| Crystal | Symmetry | System | measured | Functional | Remark | Volume per atom [Å^3/atom] |
|---|---|---|---|---|---|---|
| Bi2VAsO8 | I-4 | +1.6% biaxial strain in the (110) plane | - | PET-OMat-S (machine-learned potential) | - | 13.4 |
| NbO4V | Cmmm | (010) biaxial strain, ε = +1% | - | CHGNet 0.3.0 (machine-learned potential) | - | 11.7 |
| La3O8Re | Cmcm | - | La3O8Re (P21/m): volume = 13.90 Å³/atom (diffraction) | PBEsol | - | 13.8 |
| SnTe2Zn | R-3m | - | - | RPBE | - | 29.1 |
| Hg4SSeTe2 | P3m1 | - | - | PET-OMAD-S (machine-learned potential) | - | 30.8 |
| GeO2S2Sn | Cmmm | external pressure of 12 GPa | - | revPBE+D3(BJ) | - | 14.2 |
| Ge3N8Si3 | Imm2 | (001) biaxial strain, ε = -2% | - | PBE | - | 9.1 |
| CrNdO3 | Pm-3m | - | volume = 11.77 Å³/atom (diffraction) | rigid-ion Morse (force field) | not the ground state | 12.3 |
| LaO3Y | P3m1 | external pressure of 7.5 GPa | - | PET-MAD-S 1.6 (machine-learned potential) | - | 14.1 |
| Hf2N | P42/mnm | at 4 GPa | - | PBEsol | - | 14.7 |
| Hf2N5Ti2Zr | R3m | (0001) biaxial strain, ε = -0.75% | - | PET-OMat-S (machine-learned potential) | - | 10.9 |
| Zn5SSe3Te | Imm2 | - | - | Stillinger-Weber (force field) | - | 23.5 |
| KNaLi2Se2 | P4mm | +1% biaxial strain in the (001) plane | - | PET-OMat-S (machine-learned potential) | - | 23.1 |
| Ge3Ir2Ni2Si | Pm | external pressure of 8 GPa | - | PBEsol | - | 13.4 |
| MoO6W | P4/n | (001) biaxial strain, ε = +0.5% | - | PBE | - | 14.3 |
| SnTi6Zn | P-6m2 | (11-20) biaxial strain, ε = +0.5% | - | PBEsol | - | 16.6 |
| NaAg4Bi2 | R-3m | - | - | MACE-MPA-0 (machine-learned potential) | - | 24.0 |
| AsBGaSb | P3m1 | - | - | LDA | - | 19.1 |
| HfLaNaNbO6 | F-43m | - | - | SevenNet-0 (machine-learned potential) | - | 13.6 |
| Br4InLi | Cmmm | - | - | LDA | - | 25.9 |
| HfMoN2 | P-3m1 | external pressure of 7.5 GPa | - | AM05 | - | 10.4 |
| CdS2Zn | P-6m2 | - | - | LDA | - | 20.9 |
| Mo3Te8W | Imm2 | external pressure of 6 GPa | - | optB88-vdW | - | 24.3 |
| Cd5Te6Zn | P31m | (0001) biaxial strain, ε = -1% | - | PET-MAD-S 1.6 (machine-learned potential) | - | 33.6 |